DFT results

FeNi3B4 [Pm] by DFT (PBE) (remark: doubtful: it includes the strain energy of another functional's geometry) → formation enthalpy -0.27 eV/atom
ZnGaAlO4 [Imma], (001) plane strained biaxially by -0.5% by DFT (PBEsol) → longest Ga–neighbour distance in the first coordination sphere 2.006 Å, out-of-plane strain ε_⊥ for the (001) orientation 0.576 %
2H-zinc sulfide by DFT (PBE) → mean atomic volume 20.1 A^3/atom [experiment: volume = 19.81 Å³/atom (diffraction)]
Li2SnV3O8 [Cc] by PBE+U → mean atomic volume 10.9 A^3/atom
SbVSe4 [P-6m2] by rSCAN → magnetization M 0.16 μ_B/atom
Mg3CdO4 [Pm-3m] by LAK → electron band mass 0.29 m₀
gallium telluride (GaTe), two-dimensional (2D) nanosheet by DFT (r2SCAN) → E_vac − E_VBM 5.50 eV
Ba3TaTi2O9 [P4/mmm], (001) plane strained biaxially by +2% by DFT (r2SCAN) → lattice constant a 4.115 Å, cell length c 11.99 Å, density 6.808 g/cm^3, avg. NN distance r_NN 2.167 Å, smallest first-neighbour distance of tantalum 1.975 Å, longest Ta–neighbour distance in the first coordination sphere 2.057 Å
HfV3N4 [Pm-3m] by DFT (PBEsol) → mean atomic volume 9.3 A^3/atom
ordered Ga0.75Al0.25N [P3m1] by HSEsol → calculated smallest direct gap 3.572 eV [experiment: Ga0.75Al0.25N (alloy, P63mc): band gap = 3.95 eV (film, 106 nm, 300 K, spectroscopic ellipsometry)]
WMo3Se5Te3 [P3m1] by rVV10 → formation enthalpy -0.37 eV/atom
Hf4Ti3N7 [C2/m], -2% axial strain in the [010] direction by PET-OMAD-S (machine-learned potential) → E(ε) − E(0) 4.869 meV atom⁻¹, tension-positive uniaxial stress -7.420 GPa